Formula & Space group & Case & Method & Computed minimum vertical gap between the valence and conduction bands [eV] & experiment \\
\hline
HgIn2S4 & Fd-3m & on the r2SCAN structure & HLE17 & 1.17 & smallest direct gap = 1.75 eV (optical reflection) \\
double perovskite La₂MgTiO₆ & - & - & vdW-DF2 & 3.05 & - \\